DFT results

At the rev-vdW-DF2 level, a free-standing 2D crystal of GeSc2Se4 (+1.5% biaxial strain in its plane) (remark: doubtful) shows an ionization potential of 5.17 eV.
According to CHGNet 0.3.0+D3(BJ) (machine-learned potential), AlBNP in P-6m2 (-2% uniaxial strain along [11-20]) has an energy difference ΔE with respect to the unstrained lattice of 0.682 meV atom⁻¹ and an applied uniaxial stress (σ > 0 for tension) of -2.108 GPa.
According to DFT (PBE), TiZrHfN3 in I4mm (+2.25% biaxial strain in the (100) plane, other dimensions held) has a D(E) averaged from about 0.2 eV below to about 0.2 eV above E_F of 0.360 states/eV per atom.
According to mBJ, Na2AuP in Cmcm (-0.5% uniaxial strain along [001]) has a calculated bandgap of 1.24 eV.
At the DFT (LDA) level, a free-standing 2D crystal of ordered Hf0.5Zr0.5S2 (-1% biaxial strain in its plane) shows an energy difference ΔE with respect to the unstrained lattice of 2.527 meV atom⁻¹ and an average in-plane stress (tensile positive) of -1.031 N/m.
At the DFT (PBE) level, SnCO4 in I-4 shows a unit-cell parameter a of 4.842 Å, a lattice constant c of 6.725 Å, a D_calc of 4.101 g cm⁻³, an avg. NN distance r_NN of 1.504 Å, a shortest Sn nearest-neighbour distance of 2.000 Å and a maximum distance from Sn to its first-shell neighbors of 2.000 Å.
At the DFT (LDA) level, Al4Se3S in P3m1 shows a formation energy per atom of -0.78 eV per atom.
At the rigid-ion Morse (force field) level, Zr3GeO8 in Amm2 (remark: without LO-TO splitting) shows an ω_max(Γ) of 900 cm^-1.
According to DFT (r2SCAN), ordered Mg0.5Zn0.5O in R-3m (remark: doubtful: it includes the strain energy of another functional's geometry) has a formation energy per atom of -2.29 eV per atom.
At the SevenNet-0 (machine-learned potential) level, GaAuBa2O4 in P4/mmm shows a mean atomic volume of 17.1 Å^3/atom.
According to DFT (PBE), rock-salt titanium monosulphide has a mean atomic volume of 15.3 Å^3/atom. Experiment gives TiS (R-3m) a volume of 14.86 Å³/atom (diffraction).
At the DFT (PBEsol) level, Li3Mn2La in P6/mmm (+1.2% uniaxial strain along [1-100]) shows an average transverse strain of -0.352 %.
At the DFT (LDA) level, SnSi7 in Pm shows a calculated bandgap of 0.00 eV.
At the MACE-MPA-0 (machine-learned potential) level, Ag2KPS4 in I-42m (remark: without LO-TO splitting) shows an ω_max(Γ) of 458 cm^-1.
According to DFT (PBEsol), TlYOSe in Pmm2 (+1.6% biaxial strain in the (010) plane, other dimensions held) has a conduction-band effective mass of 0.46 m_e.
At the GFN1-xTB (tight binding) level, ordered Si0.5Ge0.25Sn0.25 in Cm (+1% uniaxial strain along [100]) shows an energy difference ΔE with respect to the unstrained lattice of 0.558 meV atom⁻¹ and an applied uniaxial stress (σ > 0 for tension) of 0.630 GPa.
At the EAM (force field) level, Al3Cu3AgPt5 in P2/m (-2% biaxial strain in the (100) plane) (remark: doubtful: it relaxed to a cell whose proportions differ from the given one's by over 8%) shows an energy difference ΔE with respect to the unstrained lattice of 8.169 meV atom⁻¹ and a mean biaxial stress (tension positive) of -4.616 GPa.
According to DFT (LDA), Ni4SiGe3 in Pm (+2% biaxial strain in the (001) plane) has a D(E) averaged from about 0.2 eV below to about 0.2 eV above E_F of 0.303 states/eV per atom.
At the DFT (PBE) level, Al3LuO6 in R3 shows a stiffness matrix element C13 of 91.37 GPa, a stiffness matrix element C33 of 299.7 GPa, a stiffness matrix element C44 of 94.51 GPa, a polycrystalline Poisson's ratio ν (Hill average) of 0.273, a speed of sound (longitudinal, polycrystalline) of 7.351 km s⁻¹ and a polycrystalline transverse sound velocity of 4.105 km s⁻¹.
According to r2SCAN+rVV10, TiPtS2Se2 in P-3m1 (+1% biaxial strain in the (0001) plane) has a calculated bandgap of 0.00 eV.
At the DFT (PBE) level, Cu3Se2 in Cmm2 (-3.6% biaxial strain in the (001) plane) (remark: doubtful: it relaxed to a cell whose proportions differ from the given one's by over 8%) shows a D(E) averaged from about 0.2 eV below to about 0.2 eV above E_F of 0.781 states/eV per atom, an energy difference ΔE with respect to the unstrained lattice of 9.865 meV atom⁻¹ and a mean biaxial stress (tension positive) of -2.420 GPa.
At the DFT (r2SCAN) level, InAg4Mg3 in R-3m (+1% biaxial strain in the (0001) plane) shows a unit-cell parameter a of 4.740 Å, a lattice constant c of 22.95 Å, a D_calc of 6.905 g cm⁻³, an avg. NN distance r_NN of 2.832 Å, a shortest In nearest-neighbour distance of 2.911 Å and a maximum distance from In to its first-shell neighbors of 2.912 Å.
At the DFT (LDA) level, 4H-SiC in P63mc (+0.75% biaxial strain in the (0001) plane) shows a lowest optical phonon frequency at Γ (imaginary shown as negative) of 191.2 cm^-1 and an average high-frequency dielectric constant of 7.104. Measurements on unstrained SiC (4H, P63mc) find an electronic permittivity of 6.78 (along c).
At the DFT (LDA) level, spinel VMg2O4 shows a unit-cell parameter a of 8.241 Å, a D_calc of 3.882 g cm⁻³, an avg. NN distance r_NN of 1.872 Å, a shortest V nearest-neighbour distance of 1.800 Å and a maximum distance from V to its first-shell neighbors of 1.800 Å. Experimentally, it has a = 8.391 Å (spinel, quenched from 850 C) and a density of 3.66 g/cm³ (spinel, X-ray density).